Crystal, Space group, System, Method, Remark, Volume [Å³/atom], measured
La4In5S13, "Pbam, No. 55", -, PBEsol, -, 23.0, volume = 23.38 Å³/atom (diffraction)
TiNbSe4, "C2/m, No. 12", -, PBEsol, -, 23.4, -
Sc7P3, P63mc, -, PET-OMat-S (machine-learned potential), -, 19.8, -
Au2AgSb, "P4/mmm, No. 123", -, HSE06, -, 19.4, -
C7H8O2Te, "P-1, No. 2", -, MACE-MPA-0+D3(BJ) (machine-learned potential), doubtful: it relaxed to a cell whose proportions differ from the given one's by over 8%, 12.0, -
BiPSe3, P21/m, -, AM05, -, 25.6, -
BaAs2O6, "C2/c, No. 15", [001] axis strained uniaxially by +1.5%, HSE06, -, 14.4, -
B5P2AsSb2, "R3m, No. 160", "R3m-ordered, unlike-pair fraction 12%", r²SCAN, -, 14.6, -
Nb2Mo3Se10, "Cm, No. 8", -2.4% biaxial strain parallel to (001), rVV10, -, 20.9, -
BaPbBi2, "Cmcm, No. 63", -, r²SCAN, -, 36.8, -
Ba6MgPbO2, "Fm-3m, No. 225", -, r²SCAN+rVV10, -, 33.3, -
Rh5GaP, "P4/mmm, No. 123", -, HSE06, -, 13.7, -